{"formula": "SrGaGe2", "sg": "P-3m1", "xc": "r2SCAN+rVV10", "net magnetization [μB/atom]": 0.0}
{"formula": "yttrium silver telluride (YAgTe2)", "sg": "Cm", "xc": "r2SCAN+rVV10", "net magnetization [μB/atom]": 0.0}
{"formula": "Ca2InPN4", "sg": "I-4", "xc": "r²SCAN", "net magnetization [μB/atom]": 0.0}
{"formula": "Ag16Cu8RhO4(PO4)7", "sg": "P1", "xc": "r²SCAN", "net magnetization [μB/atom]": 0.0}
{"formula": "strontium copper germanide (Sr2Cu3Ge5)", "sg": "Ibam", "xc": "r²SCAN", "net magnetization [μB/atom]": 0.0}
{"formula": "Rb3NbTe2Se2", "sg": "Fmm2", "xc": "r2SCAN+rVV10", "net magnetization [μB/atom]": 0.0}
{"formula": "Ca2Ir2Cu", "sg": "C2/c", "xc": "r²SCAN", "net magnetization [μB/atom]": 0.0}
{"formula": "mercury indium telluride (Hg3In2Te6)", "sg": "C2", "xc": "r2SCAN+rVV10", "net magnetization [μB/atom]": 0.0}
{"formula": "scheelite cerium niobate", "xc": "r²SCAN", "remark": "the magnetic order is undecided", "net magnetization [μB/atom]": 0.2}
{"formula": "Pd-Zn-Bi compound Pd12ZnBi3", "sg": "P4/mmm", "xc": "r²SCAN", "net magnetization [μB/atom]": 0.0}
{"formula": "CdZn(CO3)2", "sg": "R-3", "xc": "r²SCAN", "net magnetization [μB/atom]": 0.0}
{"formula": "SmMnSi2", "sg": "Cmcm", "xc": "r²SCAN", "remark": "4f moments left out", "net magnetization [μB/atom]": 0.0, "measured": "saturation moment per atom 0.475 μB (powder, 4.2 K, magnetisation extrapolated to infinite field)"}
{"formula": "Al2Se3 (aluminum selenide)", "sg": "Cc", "xc": "r2SCAN+rVV10", "net magnetization [μB/atom]": 0.0}
{"formula": "cobalt germanide (Co3Ge2)", "sg": "R-3m", "xc": "r²SCAN", "net magnetization [μB/atom]": 0.0}
{"formula": "CaB4O6F2", "sg": "P-1", "xc": "r²SCAN", "net magnetization [μB/atom]": 0.0}
{"formula": "lutetium tantalum oxide (Lu3TaO7)", "sg": "C222_1", "xc": "HSE", "net magnetization [μB/atom]": 0.0}
{"formula": "GeS2 (germanium disulfide)", "sg": "P4_2/nmc", "xc": "r2SCAN+rVV10", "net magnetization [μB/atom]": 0.0}
{"formula": "zirconium manganese antimonide (ZrMnSb)", "sg": "P4/nmm", "xc": "r²SCAN", "net magnetization [μB/atom]": 0.0}
{"formula": "Ag2BeSiSe4", "sg": "I-4", "xc": "HSE", "net magnetization [μB/atom]": 0.0}
{"formula": "zinc manganese titanium oxide (ZnMnTi2O6)", "sg": "R3", "xc": "HSE", "net magnetization [μB/atom]": 0.0}
{"formula": "Cu8Sn3MoSe4S8", "sg": "Cm", "xc": "r²SCAN", "remark": "the magnetic order is undecided", "net magnetization [μB/atom]": 0.1}
{"formula": "lanthanum magnesium silicide (LaMg2Si2)", "sg": "P4/mmm", "xc": "r²SCAN", "net magnetization [μB/atom]": 0.0}
{"formula": "strontium zinc arsenide (SrZn2As2)", "sg": "Pnma", "xc": "r2SCAN+rVV10", "net magnetization [μB/atom]": 0.0}
{"formula": "bismuth magnesium hafnium oxide (Bi2MgHfO6)", "sg": "R3", "xc": "r²SCAN", "net magnetization [μB/atom]": 0.0}